Crystal, Symmetry, Case, Theory, Remark, Result, lab value
RaSrHfSnO6, F-43m, -, DFT (PBEsol), -, calculated widest gap near the Fermi level 3.828 eV; calculated gap between filled and empty levels 3.828 eV, -
Zn7S4Te3, "R3m, #160", -, optPBE-vdW, -, calculated widest gap near the Fermi level 0.204 eV; calculated gap between filled and empty levels 0.204 eV, -
InAl7As7Sb, Cm, -, r²SCAN0, -, calculated widest gap near the Fermi level 2.769 eV; calculated gap between filled and empty levels 2.769 eV, -
triclinic CaSi2O5, -, "vanadium substitutional on silicon (site 5 of 5), substituted fraction x = 1/8", DFT (PBEsol), doubtful, calculated widest gap near the Fermi level 2.393 eV, -
zinc-blende mercuric sulfide, -, "lead substitutional on mercury (PbHg), substituted fraction x = 1/16", hybrid DFT (HSE06), -, calculated widest gap near the Fermi level 0.794 eV; calculated gap between filled and empty levels 0.794 eV, "HgS (F-43m): optical gap = 0.54 eV (film, absorption edge from transmission and reflection)"
ScPSe, "P4/nmm, #129", "arsenic substitutional on phosphorus (AsP), 12.5% As doping", HISS, -, calculated widest gap near the Fermi level 0.592 eV; calculated gap between filled and empty levels 0.592 eV, -
La4Ti3O12, "R-3, #148", "hafnium substitutional on titanium (HfTi) (site 2 of 2), substituted fraction x = 1/6", DD-r²SCANH, -, calculated widest gap near the Fermi level 5.027 eV; calculated gap between filled and empty levels 5.027 eV, "undoped La4Ti3O12 (R-3): band gap = 3.9 eV (powder, diffuse reflectance)"
Hf3ZrS2Se6, -, 2D slab, DFT (PBEsol), -, calculated widest gap near the Fermi level 0.449 eV; calculated gap between filled and empty levels 0.449 eV, -
SrZnB2O5, "C2, #5", "neutral missing oxygen atom (VO) (site 3 of 3), periodic cell with 27 atoms", hybrid DFT (HSE06), -, calculated widest gap near the Fermi level 4.632 eV; calculated gap between filled and empty levels 4.632 eV, -
zirconium tungstate (ZrW2O8), "Pmn21, #31", "fluorine substitutional on oxygen (FO) (site 4 of 6), substituted fraction x = 1/32", DFT (PBEsol), -, calculated widest gap near the Fermi level 3.221 eV; calculated gap between filled and empty levels 0.000 eV, undoped ZrW2O8 (P213): band gap = 4.0 eV
H3Sn2PCO3Cl2, "P-1, #2", "silicon substitutional on phosphorus (SiP), substituted fraction x = 1/4", rVV10, -, calculated widest gap near the Fermi level 2.615 eV; calculated gap between filled and empty levels 0.344 eV, -
Ba2Sc2O5, P4/mmm, "Y substituting for Sc, 1 in 8", hybrid DFT (HSE06), -, calculated widest gap near the Fermi level 3.056 eV; calculated gap between filled and empty levels 3.056 eV, -
La2HfZrO7, "Imma, #74", -, HSE03, -, calculated widest gap near the Fermi level 5.465 eV; calculated gap between filled and empty levels 5.465 eV, -
Ca2VO3, "Immm, #71", "neutral vanadium-on-calcium antisite defect, periodic cell with 36 atoms", r²SCAN0, -, calculated widest gap near the Fermi level 4.693 eV; calculated gap between filled and empty levels 4.693 eV; net spin moment of the cell 3 μB; largest spin moment on one atom 2.455 μB, -
GaTaO4, Cmmm, "S substituting for O (next to 1 Ga and 2 Ta), 1 in 16", hybrid DFT (HSE06), -, calculated widest gap near the Fermi level 3.050 eV; calculated gap between filled and empty levels 3.050 eV, "undoped GaTaO4 (P2/c): band gap = 4.61 eV (powder, diffuse reflectance)"
Rb2FeI4, "P21, #4", -, PBEsol0, doubtful, calculated widest gap near the Fermi level 3.974 eV, -